How well do first-principles methods describe CaNiP2O7 (P-1)?

Volume: calculated: PBE+U 11.76 Å³/atom; r2SCAN+U 11.31 Å³/atom | measured: 11.32 Å³/atom (diffraction)